Calculated properties

Within PBE+U, KYV2O7 in P4/mmm is found to have a volume per atom of 13.2 Å³/atom. Within DFT-PBEsol, CrN5Nb3Zr in R3m is found to have a volume per atom of 10.3 Å³/atom. Within rev-vdW-DF2, ZrTiSSe3 in Pm (+1.5% uniaxial strain along [001]) is found to have a volume per atom of 22.8 Å³/atom. Within MACE-MPA-0 (machine-learned potential), SnTa3 in Pm-3n (at a pressure of 2 GPa) is found to have a volume per atom of 18.4 Å³/atom. Experimentally, SnTa3 (Pm-3n) at ambient pressure has a volume of 18.36 Å³/atom (diffraction). Ba2LaO6Ta in R-3 (biaxial ε∥ = -1%, (11-20) plane) was studied in hybrid DFT (HSE06), where its volume per atom equals 15.9 Å³/atom. Within DFT-PBEsol, Fe2S3 in C2/m is found to have a volume per atom of 14.5 Å³/atom. ordered Cs2KSb0.5P0.5 in P-6m2 (uniaxial strain ε = +1% along [0001]) was studied in DFT-PBEsol, where its volume per atom equals 44.7 Å³/atom. ordered Mg0.4Cd0.6S0.8Se0.2 in I-4m2 was studied in PET-OMat-S (machine-learned potential), where its volume per atom equals 25.7 Å³/atom.